HSE06 hybrid DFT run on AsBa3H3Mg3N2 (space group R3, No. 146) finished: theoretical smallest direct gap = 2.099 eV
DFT-LDA run on BaBr3Cs (space group I4/mcm, No. 140) (remark: without LO-TO splitting) finished: highest zone-center phonon = 159 cm-1
SevenNet-l3i5 (machine-learned potential) run on AgAlSc4Se8 (space group P-42m, No. 111) finished: lowest optical phonon at the zone centre (negative if imaginary) = 26.11 cm⁻¹
PET-OMat-S+D3(BJ) (machine-learned potential) run on Ca2SSe (space group P4/mmm, No. 123), (001) in-plane biaxial strain of -0.75% finished: energy relative to the unstrained cell = 1.206 meV/atom, mean in-plane stress, positive in tension = -1.109 GPa
GGA-PBEsol run on Sc5FeTe6 (space group P-31m) finished: lattice constant a = 7.025 Å, lattice constant c = 6.710 Å, density = 6.058 g/cm³, mean distance to the nearest neighbour = 2.840 Å
GGA-PBEsol run on C3HfNbTa (space group P3m1, No. 156) finished: resistivity times mean free path, ρλ (in the basal plane) = 10.47 10⁻¹⁶ Ω m², resistivity times mean free path, ρλ (along c) = 12.33 10⁻¹⁶ Ω m², Poisson's ratio (Hill average) = 0.209, longitudinal speed of sound in a polycrystal = 7.072 km/s, transverse speed of sound in a polycrystal = 4.288 km/s, elastic Debye temperature = 627.6 K
BEEF-vdW run on AgGaIn2 (space group Cm, No. 8), in the AgIn2Sn lattice finished: density of states within about 0.2 eV of the Fermi level = 0.447 states/eV per atom, mean Fermi velocity = 9.009 10⁵ m/s
HSE06 hybrid DFT run on AgBr4CoCu (space group I-4, No. 82), +3% [110] uniaxial strain, lateral dimensions fixed finished: theoretical band gap = 3.07 eV
PET-OMat-S (machine-learned potential) run on As3BGa3N (space group Pmm2, No. 25) finished: bulk modulus = 89 GPa
r2SCAN meta-GGA run on CaCd2ZnTe4 (space group R3m) finished: formation energy = -0.79 eV/atom
r2SCAN meta-GGA run on HfO8PbSr4 (space group P2/m, No. 10), under +4.5% shear between [001] and [010] finished: theoretical band gap = 2.33 eV
r2SCAN meta-GGA run on CrB4 (space group Immm), +0.8% uniaxial strain along [100] finished: volume = 7.4 Å³/atom [experimental value: unstrained CrB4 (Immm): volume = 7.48 Å³/atom (293 K, diffraction)]
GGA-PBEsol run on Be2P2Sr (space group I4/mmm, No. 139) finished: theoretical band gap = 0.60 eV
PET-OMat-S (machine-learned potential) run on Al3Co4Si (space group P4/mmm, No. 123) finished: volume = 11.4 Å³/atom
GGA-PBEsol run on Na3Ba2CaP2Sb (space group Amm2) (remark: doubtful) finished: static dielectric constant = 24.7
r2SCAN+SOC run on AlInSe3 (space group Cc, No. 9) finished: theoretical band gap = 1.62 eV
PET-OMat-S (machine-learned potential) run on InGa3P3As (space group R3m) finished: lowest optical phonon at the zone centre (negative if imaginary) = 41.82 cm⁻¹
PET-MAD-S 1.6 (machine-learned potential) run on AlB2P3 (space group P3m1, No. 156) finished: volume = 14.3 Å³/atom
HSEsol run on CoAuAg2 (space group R3m), on the lattice of PtAuAg2 finished: theoretical band gap = 0.00 eV
optPBE-vdW run on AlAs2Ga2P (space group Cm, No. 8) finished: formation energy = -0.43 eV/atom
GGA-PBEsol run on Al2MgNi (space group Cmcm, No. 63) finished: volume = 15.5 Å³/atom
r2SCAN meta-GGA run on Bi2Ga3InP2 (space group P-4m2, No. 115) finished: volume = 27.0 Å³/atom
r2SCAN meta-GGA run on Ba2Bi3 (space group Immm, No. 71), (001) in-plane biaxial strain of -1% finished: density of states within about 0.2 eV of the Fermi level = 0.410 states/eV per atom, energy relative to the unstrained cell = 2.042 meV/atom, mean in-plane stress, positive in tension = -0.868 GPa
HSE06 hybrid DFT run on B3LiN6Sr4 (space group Im-3m, No. 229), in the LiCa4B3N6 lattice finished: theoretical band gap = 3.63 eV